Calculated properties

According to r2SCAN+D3(BJ)-ATM, In₄TeSeS₂ (P3m1) has a CBM effective mass of 0.14 m_0. According to GGA-PBEsol, a neutral Si vacancy (site 2 of 9) in CSi3 (Pm) (24-atom cell) has a mean radial shift ⟨Δr⟩ of the defect's first neighbours (negative if inward) of -0.501 Å and a greatest distance moved by any host atom of 1.143 Å. According to WC, an O atom occupying a N lattice site (O_N) in HfTiCN (R3m) (14.3% O doping) has a density of states N(E) averaged over approximately E_F ± 0.4 eV of 0.305 states/eV per atom. According to GGA-PBE, the (110) face of NiPdV (Imm2) (thickness t = 8.6 Å) has an avg. NN distance r_NN of 2.474 Å, a vertical distance between the film's topmost and bottommost nuclei of 6.531 Å and a shortest interatomic distance of 2.417 Å. At the r2SCAN+D4 level, the (001) face of bcc In (thickness t = 5.6 Å) (remark: doubtful: the k-mesh, or the interpolation on it, may be too coarse) shows a density of states N(E) averaged over approximately E_F ± 0.2 eV of 0.529 states/eV per atom. According to r2SCAN+D3(BJ)-ATM, a N atom occupying a C lattice site (N_C) (next to 3 Si and 1 V) in VTa₂Si₃C₆ (P3m1) (4.17% N doping) has a density of states N(E) averaged over approximately E_F ± 0.4 eV of 0.328 states/eV per atom, a spin polarization ratio near the Fermi energy of 32.98 % and a largest atomic spin magnetic moment of 1.090 μB. According to r²SCAN, TiTa3Al2C2 (P3m1) has a density of states N(E) averaged over approximately E_F ± 0.4 eV of 0.311 states/eV per atom. According to HSE06@PBE, a neutral In-on-Ga antisite (In_Ga) (site 2 of 2) in AlGaIn₂N₄ (P3m1) (supercell size: 48 atoms) has a computed max. energy gap near E_F of 1.175 eV and a computed gap between the highest occupied and lowest unoccupied levels of 1.175 eV. At the GGA-PBE level, the (111) face of fluorite-type In₂Pt (thickness t = 3.7 Å) shows an avg. NN distance r_NN of 2.765 Å, a vertical distance between the film's topmost and bottommost nuclei of 1.639 Å and a shortest interatomic distance of 2.765 Å. At the GGA-PBEsol level, SnSi₂Ge₃ (I4̄m2) shows a Voigt–Reuss–Hill shear modulus of 46.00 GPa, a VRH Young's modulus of 113.4 GPa, an elastic tensor component C11 of 139.6 GPa, an elastic tensor component C12 of 24.03 GPa and an elastic tensor component C13 of 47.77 GPa. When WMoS2Se2 (alloy, P63/mmc) is measured, the optical gap is 1.74 eV (nanostructure, UV-Vis absorbance). At the HSEsol level, WMoS2Se2 (P3m1) shows a computed max. energy gap near E_F of 1.190 eV and a computed gap between the highest occupied and lowest unoccupied levels of 1.190 eV. At the GGA-PBE level, MoW₃Ge₃Si₅ (Cm) shows a formation energy of -0.20 eV atom⁻¹.